First-principles data

At the GFN1-xTB (tight binding) level, GeSiC2 [P-6m2] (-1% uniaxial strain along [11-20]) (remark: without LO-TO splitting) shows a highest phonon wavenumber at q = 0 (without LO–TO splitting) of 897 cm⁻¹.
At the GGA-PBEsol level, In₂YCsI₄Br₂ [P1] (+1% uniaxial strain along [001]) (remark: without LO-TO splitting) shows a highest phonon wavenumber at q = 0 (without LO–TO splitting) of 176 cm⁻¹.
At the GGA-PBEsol level, ZnBeGe₂As₄ [I4̄] (+6.75% shear strain between [100] and [001]) (remark: without LO-TO splitting) shows a highest phonon wavenumber at q = 0 (without LO–TO splitting) of 531 cm⁻¹.
At the MACE-MPA-0 (machine-learned potential) level, MoTaCN [Pmn2₁] (remark: without LO-TO splitting) shows a highest phonon wavenumber at q = 0 (without LO–TO splitting) of 611 cm⁻¹.
According to r²SCAN, MgScCu2 [Fm-3m] (+2% biaxial strain in the (111) plane, other dimensions held) (remark: without LO-TO splitting) has a highest phonon wavenumber at q = 0 (without LO–TO splitting) of 271 cm⁻¹.
According to GGA-PBEsol, In2Al2PSb2As [C2] (on the lattice of Ga2Al2PSb2As) (remark: without LO-TO splitting) has a highest phonon wavenumber at q = 0 (without LO–TO splitting) of 452 cm⁻¹.
At the PET-OMat-S (machine-learned potential) level, GaIn₃Sc₄Sr₄ [I4mm] (-1% uniaxial strain along [110]) (remark: without LO-TO splitting) shows a highest phonon wavenumber at q = 0 (without LO–TO splitting) of 214 cm⁻¹.
According to GFN1-xTB (tight binding), AlB4P3As2 [R3m] (at 6 GPa) (remark: without LO-TO splitting) has a highest phonon wavenumber at q = 0 (without LO–TO splitting) of 754 cm⁻¹.
According to PET-OMat-S (machine-learned potential), Al₄Cu₂PtIr [P3m1] (remark: without LO-TO splitting) has a highest phonon wavenumber at q = 0 (without LO–TO splitting) of 367 cm⁻¹.
According to GGA-PBEsol, SnPtTi₆ [Pm3̄] (remark: without LO-TO splitting) has a highest phonon wavenumber at q = 0 (without LO–TO splitting) of 321 cm⁻¹.
According to rev-vdW-DF2, Li2Tl2STe3 [C2] (remark: without LO-TO splitting) has a highest phonon wavenumber at q = 0 (without LO–TO splitting) of 389 cm⁻¹.
According to HSE06, KRbLaYTe4 [P2/m] (+1.6% biaxial strain in the (001) plane) (remark: without LO-TO splitting) has a highest phonon wavenumber at q = 0 (without LO–TO splitting) of 160 cm⁻¹.
At the r²SCAN level, Zr₄CN₃ [Pmmm] (remark: without LO-TO splitting) shows a highest phonon wavenumber at q = 0 (without LO–TO splitting) of 575 cm⁻¹.
At the r²SCAN level, hexagonal Mn3Ge [P63/mmc] (+1.2% biaxial strain in the (11-20) plane) (remark: without LO-TO splitting) shows a highest phonon wavenumber at q = 0 (without LO–TO splitting) of 269 cm⁻¹.
According to r²SCAN, Y₂GeMoO₈ [I4̄] (remark: without LO-TO splitting) has a highest phonon wavenumber at q = 0 (without LO–TO splitting) of 882 cm⁻¹.
According to r²SCAN, SrC₂N₂Se₂ [C2/c] (on the lattice of CaC2N2Se2) (remark: without LO-TO splitting) has a highest phonon wavenumber at q = 0 (without LO–TO splitting) of 2102 cm⁻¹.
According to GGA-PBEsol, MgTiO3 [Cmcm] (on the lattice of MgSiO3) (remark: without LO-TO splitting) has a highest phonon wavenumber at q = 0 (without LO–TO splitting) of 873 cm⁻¹. Experiment gives unstrained MgTiO3 (R-3) a highest zone-centre phonon of 714 cm⁻¹ (powder, 293 K, Raman spectroscopy).
At the LDA level, S [Cmme] (at 2 GPa) (remark: without LO-TO splitting) shows a highest phonon wavenumber at q = 0 (without LO–TO splitting) of 730 cm⁻¹. In the lab, S (orthorhombic (rhombic), Fddd) at ambient pressure shows a highest zone-centre phonon of 477 cm⁻¹ (100 K, Raman-active Ag internal mode, Raman scattering).
According to r²SCAN+D3(BJ), ZrTi₂S₄Se₂ [P3m1] (-1% biaxial strain in the (0001) plane) (remark: without LO-TO splitting) has a highest phonon wavenumber at q = 0 (without LO–TO splitting) of 372 cm⁻¹.
According to r²SCAN, Zn₄SSe₂Te [C2/m] (remark: without LO-TO splitting) has a highest phonon wavenumber at q = 0 (without LO–TO splitting) of 223 cm⁻¹.
According to EAM (force field), TaPt [P4/nmm] (-1.5% biaxial strain in the (100) plane) (remark: without LO-TO splitting) has a highest phonon wavenumber at q = 0 (without LO–TO splitting) of 143 cm⁻¹.
According to r²SCAN, ordered AlP₀.₆As₀.₄ [R3m] (remark: without LO-TO splitting) has a highest phonon wavenumber at q = 0 (without LO–TO splitting) of 470 cm⁻¹.
According to GGA-PBEsol, PdMoNb₂ [P4/mmm] (remark: without LO-TO splitting) has a highest phonon wavenumber at q = 0 (without LO–TO splitting) of 244 cm⁻¹.
According to GGA-PBEsol, BiLaO₂Se [P2₁/m] (+3% uniaxial strain along [001], other dimensions held) (remark: without LO-TO splitting) has a highest phonon wavenumber at q = 0 (without LO–TO splitting) of 423 cm⁻¹.